Computed values

rVV10 run on AsCaClMg [R-3m, no. 166] (remark: without LO-TO splitting) finished: highest Γ-point phonon frequency = 280 cm-1
GGA-PBEsol run on titanite-type CaGe2O5 [C2/c, no. 15], -3% uniaxial strain along [010], other dimensions held finished: lowest ω_opt(Γ) (< 0 if imaginary) = 78.21 cm-1, average electronic part of the relative permittivity = 3.852, static refractive index n(0) averaged over directions = 1.963
r²SCAN run on tetragonal zircon bismuth orthovanadate [I41/amd, no. 141], +0.8% uniaxial strain along [100] finished: lowest ω_opt(Γ) (< 0 if imaginary) = 64.43 cm-1
r²SCAN run on HfN4Nb2Zr [P3m1, no. 156] finished: ρ_calc = 9.466 g/cm^3, average distance from each atom to its closest neighbor = 2.220 Å, unit-cell edge length a = 3.064 Å, lattice parameter c = 11.04 Å, mean distance between the hafnium site and the 6 closest atoms = 2.242 Å
B3LYP run on 1T-hafnium disulphide [P-3m1, no. 164], at 4.5 GPa finished: calculated minimum direct band gap = 2.933 eV
HSE06+D3 run on VAsO5 [P4/nmm], on the lattice of VPO5 finished: average distance from each atom to its closest neighbor = 1.641 Å, mean distance between the arsenic site and the 4 closest atoms = 1.671 Å
rMS-RPBEl run on hexagonal diamond elemental silicon, -1.5% biaxial strain in the (0001) plane finished: cell volume per atom = 19.9 Å3/atom; vs experiment: unstrained Si (Fd-3m): volume 20.02 Å³/atom (300 K, diffraction)
GGA-PBEsol run on Cs2I4InNa [P2/m, no. 10] finished: hole effective mass (harmonic mean over directions) = 0.878 mₑ, isotropic shear modulus μ (Hill approximation) = 5.54 GPa, VRH Young's modulus = 14.60 GPa, ν (Hill average) = 0.317, polycrystalline longitudinal sound velocity = 2.224 km s⁻¹